Compound & Space group & Theory & Result & experimental value \\
\hline
cubic PdAlSi & F-43m, cubic & r2SCAN meta-GGA & cell volume per atom 16.1 Å3/atom & - \\
tetragonal KLi$_{2}$BN$_{2}$ & I4/mmm, tetragonal & r2SCAN meta-GGA & static k value 11.0 & - \\
orthorhombic Mg$_{2}$SnO$_{4}$ & Pbam, orthorhombic & r2SCAN meta-GGA & electron effective mass for density of states calculations 0.333 m₀; m*$_{e}$ along the lightest axis 0.313 m₀; maximum directional electron effective mass 0.393 m₀; CB to CB+1 separation ΔE at the CBM k-point 2.16 eV; density of states effective mass of holes m$_{dh}$ 2.473 m₀; effective hole mass m$_{h}$* along the direction of smallest mass 1.103 m₀ & - \\
NaGaTe₂ & I4/mcm, #140 & HSE06 hybrid DFT & theoretical minimum direct band gap 1.04 eV & - \\
O3-NaTiO$_{2}$ & - & r2SCAN meta-GGA & plasmonic quality factor −ε$_{1}$/ε$_{2}$ at 633 nm 0.00; ⟨ε$_{2}$^inter⟩ (λ = 800–2500 nm) 3.0 & - \\
tetragonal BaCu$_{2}$As$_{2}$ & I4/mmm, tetragonal & DFT-LDA & theoretical band gap E$_{g}$ 0.00 eV & - \\
monoclinic BaTeO$_{3}$ & P2$_{1}$/m, monoclinic & HSE06 hybrid DFT & theoretical minimum direct band gap 3.88 eV; density 5.51 g/cm^3; energy above the lowest-energy combination of other phases -30 meV atom⁻¹ & smallest direct gap 3.8 eV (powder, diffuse reflectance) \\
rhombohedral La$_{2}$TeI$_{2}$ & R-3m, rhombohedral & DFT (PBEsol) & ρ$_{el}$-ph (T = 300 K, lowest-resistivity direction) 48.44 μΩ cm; ρ$_{max}$/ρ$_{min}$ over crystal directions 120.61; resistivity due to phonon scattering at 77 K, calculated with Ziman's formula 16.04 μΩ cm; temperature coefficient of the phonon-limited resistivity at room temperature 0.34 % per K; Drude transport lifetime τ$_{tr}$ at room temperature 9.0 fs; DFT-PBEsol intraband plasma frequency 2.74 eV & - \\